Computed values

Experiment gives BaSnO3 (Pm-3m) a band gap of 2.95 eV (cubic perovskite, single crystal, optical transmission). Calculations on cubic BaSnO3 (Pm-3m) (started as Pm-3m) with GW (G0W0@PBE) yield a computed band gap of 2.07 eV.

With LAK, we obtain for Mg3ZnS4 (C2/m, monoclinic) (ε_biax = -1.2% in the (010) plane) a computed band gap of 2.62 eV.

With HSE06@PBE, we obtain for a free-standing 2D crystal of GeSb2Se2Te2 (ε_biax = +0.75% in plane) (remark: doubtful: the step to a band edge, which was taken from another method's bands, may not hold here) a computed band gap of 0.94 eV.

With DFT-PBE, we obtain for Cd4SSeTe2 (P3m1, trigonal) (ε_biax = -0.75% in the (0001) plane) (remark: doubtful: the gap is so narrow that the bands may be crossed or inverted) a computed band gap of 0.11 eV.

Calculations on K2NaBiF6 (P4/mmm, tetragonal) (3 GPa) with AM05 yield a computed band gap of 3.27 eV.

Calculations on SrCdS2O8 (Amm2, orthorhombic) with mBJ yield a computed band gap of 6.21 eV.

Measurements on unstrained SiRu (P213) find a band gap of 0.26 eV (electrical transport). With DFT-PBEsol, we obtain for CsCl-type SiRu (Pm-3m) (+0.8% biaxial strain in the (001) plane) a computed band gap of 0.00 eV.

Calculations on Sr3Nb2O8 (R-3m) with PBE0 yield a computed band gap of 6.61 eV.

Calculations on Y3Al2BN6 (P3m1, trigonal) with HSE06@PBE yield a computed band gap of 2.85 eV.

Experimentally, Nb2O5 (orthorhombic T-phase, Pbam) has a band gap of 3.42 eV (powder, UV-vis spectroscopy). Calculations on niobia (I4/mmm, tetragonal) with DFT-PBE yield a computed band gap of 1.05 eV.

As measured, CsBr (CsCl type, Pm-3m) at ambient pressure has a band gap of 7.3 eV (mostly low-temperature values). With GW (G0W0@LDA), we obtain for CsCl-type caesium bromide (Pm-3m, cubic) (3 GPa) a computed band gap of 6.87 eV.

Calculations on Ba2AgSb (Fm-3m, cubic) (+2.25% [110]/[001] shear strain) with DFT-PBE (remark: doubtful: the k-points may have missed a band edge, or a crossing of bands) yield a computed band gap of 0.24 eV.

Calculations on CoMnAs2 (Pmn21) (at 4 GPa) with LAK yield a computed band gap of 0.00 eV.

Calculations on Ba2LaNbO6 (P4/mmm) (at 7.5 GPa) with HSE03 yield a computed band gap of 0.00 eV.

Calculations on PbRuO3 (Pm-3m, cubic) (7.5 GPa) with hybrid DFT (HSE06) yield a computed band gap of 0.00 eV.

Experiment gives NaV2O5 (Pmmn) an optical gap of 0.9 eV (single crystal, 300 K, ellipsometry). With DFT-PBEsol, we obtain for alpha′-NaV2O5 (remark: doubtful: the gap is so narrow that the bands may be crossed or inverted) a computed band gap of 0.11 eV.